BaCaAs (space group I4/mmm) by GGA-PBE -> lattice parameter c 16.93 Å, density 4.229 g/cc, ⟨dNN⟩ 3.065 Å
BST50 (BaSrTi2O6) (space group I4mm), -2% equibiaxial strain in (100) by GGA-PBEsol -> lattice parameter c 7.805 Å, density 5.775 g/cc, ⟨dNN⟩ 2.103 Å, minimum first-shell coordination distance d_min of Ti 1.934 Å, maximum distance from Ti to its first-shell neighbors 1.969 Å, relative change in the (100) interplanar spacing 1.189 %
Sc2Ge2Te5 (space group P-3m1), +0.8% equibiaxial strain in (10-10) by rev-vdW-DF2 -> lattice parameter c 17.20 Å, density 5.579 g/cc, ⟨dNN⟩ 2.918 Å, minimum first-shell coordination distance d_min of Ge 2.967 Å, maximum distance from Ge to its first-shell neighbors 3.002 Å, relative change in the (10-10) interplanar spacing -0.386 %
Ge4Se3Te (space group Pm), -3% biaxial strain in the (001) plane by r²SCAN+rVV10 (remark: doubtful: two programs disagree under rev-vdW-DF2) -> lattice parameter c 11.30 Å, maximum distance from Ge to its first-shell neighbors 2.790 Å, relative change in the (001) interplanar spacing 1.389 %
NaLiBa2As2 (space group P-62m), +1.5% equibiaxial strain in (10-10) by GGA-PBE -> lattice parameter c 9.625 Å, density 4.197 g/cc, ⟨dNN⟩ 3.100 Å, minimum first-shell coordination distance d_min of Na 3.075 Å, maximum distance from Na to its first-shell neighbors 3.834 Å, relative change in the (10-10) interplanar spacing -1.310 %
YSc2AlN4 (space group I-4m2), +0.75% uniaxial strain along [100] by GGA-PBE -> lattice parameter c 8.958 Å, density 4.580 g/cc, ⟨dNN⟩ 2.186 Å, minimum first-shell coordination distance d_min of Y 2.294 Å, maximum distance from Y to its first-shell neighbors 2.315 Å, mean strain normal to the load axis -0.167 %
GeSiO4 (space group P-421m), +1.2% biaxial strain in the (100) plane by GGA-PBEsol -> lattice parameter c 5.663 Å, density 5.180 g/cc, ⟨dNN⟩ 1.812 Å, minimum first-shell coordination distance d_min of Si 1.795 Å, maximum distance from Si to its first-shell neighbors 1.845 Å, relative change in the (100) interplanar spacing -1.225 %
CoPt2Cu (space group R3m) by GGA-PBEsol (remark: doubtful) -> lattice parameter c 25.69 Å
PbTiN2 (space group P4/nmm), -1.2% equibiaxial strain in (100) by r²SCAN -> lattice parameter c 7.535 Å, density 8.247 g/cc, ⟨dNN⟩ 2.040 Å, minimum first-shell coordination distance d_min of Pb 2.385 Å, maximum distance from Pb to its first-shell neighbors 2.385 Å, relative change in the (100) interplanar spacing 1.241 %
24R-zinc sulphide, -1.5% equibiaxial strain in (11-20) by GGA-PBE -> lattice parameter c 74.39 Å, density 4.080 g/cc, ⟨dNN⟩ 2.339 Å, minimum first-shell coordination distance d_min of S 2.338 Å, maximum distance from S to its first-shell neighbors 2.351 Å, relative change in the (11-20) interplanar spacing 1.232 % [experiment: unstrained ZnS (21R, R3m): a = 3.82, c = 65.52 Å; unstrained ZnS (hexagonal, P63mc): density 3980 kg/m³ (298 K)]
Bi2Se (space group P-3m1), +2.4% equibiaxial strain in (10-10) by GGA-PBEsol -> lattice parameter c 24.56 Å, density 8.951 g/cc, ⟨dNN⟩ 3.012 Å, minimum first-shell coordination distance d_min of Se 2.920 Å, maximum distance from Se to its first-shell neighbors 3.279 Å, relative change in the (10-10) interplanar spacing -2.509 %
La4Ni3O8 (space group I4/mmm), +2% biaxial strain in the (100) plane by GGA-PBE -> lattice parameter c 26.85 Å, density 6.702 g/cc, ⟨dNN⟩ 2.161 Å, minimum first-shell coordination distance d_min of La 2.375 Å, maximum distance from La to its first-shell neighbors 2.692 Å, relative change in the (100) interplanar spacing -1.265 % [experiment: unstrained La4Ni3O8 (I4/mmm): a = 3.971, c = 26.106 Å (diffraction)]
CeGa2 (space group P6/mmm) by GGA-PBEsol (remark: doubtful) -> lattice parameter c 4.081 Å [experiment: a = 4.298, c = 4.334 Å (powder, X-ray diffraction)]
NaTi2CAs (space group P4mm), -2.4% uniaxial strain along [100] by GGA-PBEsol -> lattice parameter c 5.887 Å, density 3.610 g/cc, ⟨dNN⟩ 2.244 Å, minimum first-shell coordination distance d_min of C 2.048 Å, maximum distance from C to its first-shell neighbors 2.094 Å, mean strain normal to the load axis 0.918 %
YNi4Al (space group P-6m2), -1% equibiaxial strain in (10-10) by GGA-PBE -> lattice parameter c 3.826 Å, density 6.861 g/cc, ⟨dNN⟩ 2.483 Å, minimum first-shell coordination distance d_min of Al 2.412 Å, maximum distance from Al to its first-shell neighbors 2.432 Å, relative change in the (10-10) interplanar spacing 0.894 %
ordered Ge0.2Si0.8 (space group R-3m), -0.75% strain applied along the [1-100] axis by GGA-PBE -> lattice parameter c 47.82 Å, density 2.937 g/cc, ⟨dNN⟩ 2.371 Å, minimum first-shell coordination distance d_min of Ge 2.392 Å, maximum distance from Ge to its first-shell neighbors 2.483 Å, mean strain normal to the load axis 0.148 %
CaSnTi2O6 (space group Pmm2) by GGA-PBEsol (remark: doubtful) -> lattice parameter c 4.652 Å
Cu2InAlO4 (space group P-3m1), -1.5% equibiaxial strain in (10-10) by GGA-PBEsol -> lattice parameter c 11.35 Å, density 5.997 g/cc, ⟨dNN⟩ 1.870 Å, minimum first-shell coordination distance d_min of Cu 1.813 Å, maximum distance from Cu to its first-shell neighbors 1.819 Å
zirconium mononitride (ZrN) (space group P6_3/mmc), +1.5% equibiaxial strain in (10-10) by GGA-PBE -> lattice parameter c 5.578 Å, density 7.045 g/cc, ⟨dNN⟩ 2.295 Å, minimum first-shell coordination distance d_min of N 2.295 Å, maximum distance from N to its first-shell neighbors 2.328 Å, relative change in the (10-10) interplanar spacing -0.812 % [experiment: unstrained ZrN (Fm-3m): density 7290 kg/m³ (theoretical, fully dense)]
InGa2AlO6 (space group R3), -1.5% strain applied along the [1-100] axis by GGA-PBE -> lattice parameter c 13.87 Å, density 5.995 g/cc, ⟨dNN⟩ 1.948 Å, minimum first-shell coordination distance d_min of Al 1.916 Å, maximum distance from Al to its first-shell neighbors 1.968 Å, mean strain normal to the load axis 0.478 %
Mg5LaY4 (space group P4/mmm), -1.5% strain applied along the [100] axis by GGA-PBE -> lattice parameter c 19.42 Å, density 3.643 g/cc, ⟨dNN⟩ 3.301 Å, minimum first-shell coordination distance d_min of La 3.435 Å, maximum distance from La to its first-shell neighbors 4.018 Å, mean strain normal to the load axis 0.625 %
ScAlN2 (space group P4/mmm), +1% uniaxial strain along [100] by GGA-PBEsol -> lattice parameter c 4.298 Å, density 4.153 g/cc, ⟨dNN⟩ 2.149 Å, minimum first-shell coordination distance d_min of Al 2.149 Å, maximum distance from Al to its first-shell neighbors 2.156 Å, mean strain normal to the load axis -0.176 %
FeRuCo3Ni3 (space group P-4m2), -1% strain applied along the [100] axis by GGA-PBE -> lattice parameter c 7.077 Å, density 9.285 g/cc, ⟨dNN⟩ 2.497 Å, minimum first-shell coordination distance d_min of Ru 2.527 Å, maximum distance from Ru to its first-shell neighbors 2.559 Å, mean strain normal to the load axis 0.378 %
MgZn4S4Se (space group R3m), -0.75% biaxial strain in the (10-10) plane by GGA-PBEsol -> lattice parameter c 47.18 Å, density 4.029 g/cc, ⟨dNN⟩ 2.336 Å, minimum first-shell coordination distance d_min of Se 2.400 Å, maximum distance from Se to its first-shell neighbors 2.427 Å, relative change in the (10-10) interplanar spacing 0.680 %
zirconium silicon sulfide (ZrSiS) (space group P4/nmm), +0.8% strain applied along the [100] axis by GGA-PBE -> lattice parameter c 8.149 Å, density 4.864 g/cc, ⟨dNN⟩ 2.621 Å, minimum first-shell coordination distance d_min of Si 2.518 Å, maximum distance from Si to its first-shell neighbors 2.825 Å, mean strain normal to the load axis -0.203 % [experiment: unstrained ZrSiS (tetragonal, P4/nmm): c = 8.055 Å, density 4.91 g/cm³ (directly measured density)]
dolomite-type CaB2SnO6, -1% equibiaxial strain in (10-10) by GGA-PBE -> lattice parameter c 16.18 Å, density 4.074 g/cc, ⟨dNN⟩ 1.553 Å, minimum first-shell coordination distance d_min of Sn 2.079 Å, maximum distance from Sn to its first-shell neighbors 2.093 Å, relative change in the (10-10) interplanar spacing 0.666 % [experiment: unstrained CaB2SnO6 (nordenskioldine, dolomite type, R-3): a = 4.857, c = 16.066 Å, density 4.2 g/cm³ (measured specific gravity)]
Ga2AlSb3 (space group P3m1), -1% equibiaxial strain in (10-10) by GGA-PBEsol -> lattice parameter c 21.14 Å, density 5.197 g/cc, ⟨dNN⟩ 2.635 Å, minimum first-shell coordination distance d_min of Sb 2.633 Å, maximum distance from Sb to its first-shell neighbors 2.656 Å, relative change in the (10-10) interplanar spacing 0.616 %
FeNiGe2O6 (space group R-3) by GGA-PBE (remark: not the ground state; doubtful) -> lattice parameter c 15.27 Å
ordered W0.75Mo0.25Te2 (space group P-6m2), -2.4% strain applied along the [11-20] axis by rev-vdW-DF2 -> lattice parameter c 28.34 Å, density 9.215 g/cc, ⟨dNN⟩ 2.724 Å, minimum first-shell coordination distance d_min of W 2.726 Å, maximum distance from W to its first-shell neighbors 2.742 Å, mean strain normal to the load axis 0.449 %
AuGaS2 (space group P3m1) by GGA-PBEsol -> lattice parameter c 6.577 Å
defect chalcopyrite cadmium gallium selenide, +1.5% equibiaxial strain in (110) by r²SCAN -> lattice parameter c 10.97 Å, density 5.058 g/cc, ⟨dNN⟩ 2.461 Å, minimum first-shell coordination distance d_min of Cd 2.663 Å, maximum distance from Cd to its first-shell neighbors 2.677 Å, relative change in the (110) interplanar spacing -0.979 % [experiment: unstrained CdGa2Se4 (I-4): a = 5.743, c = 10.756 Å (structure refinement); unstrained CdGa2Se4 (defect chalcopyrite, I-4): density 5.32 g/cm³]
ordered In0.5Al1.5O3 (space group R3), +1.5% equibiaxial strain in (10-10) by GGA-PBEsol -> lattice parameter c 13.54 Å, density 4.982 g/cc, ⟨dNN⟩ 1.910 Å, minimum first-shell coordination distance d_min of In 2.072 Å, maximum distance from In to its first-shell neighbors 2.308 Å, relative change in the (10-10) interplanar spacing -0.995 %